Calculated properties

| Compound | Method | Result | expt. |
|---|---|---|---|
| AuCu3-type TmIn₃ | PBEsol | cell length a 4.532 Å | a = 4.561 Å (ordered Cu3Au type) |
| wurtz-kesterite Li₂ZnSnSe₄ | vdW-DF2 | cell length a 6.955 Å; unit-cell edge length b 7.291 Å; c-axis length 11.004 Å; β 129.11 degrees | a = 6.685, b = 7.03 Å (single crystal, 296 K, single-crystal X-ray diffraction, on the paper's own axes) |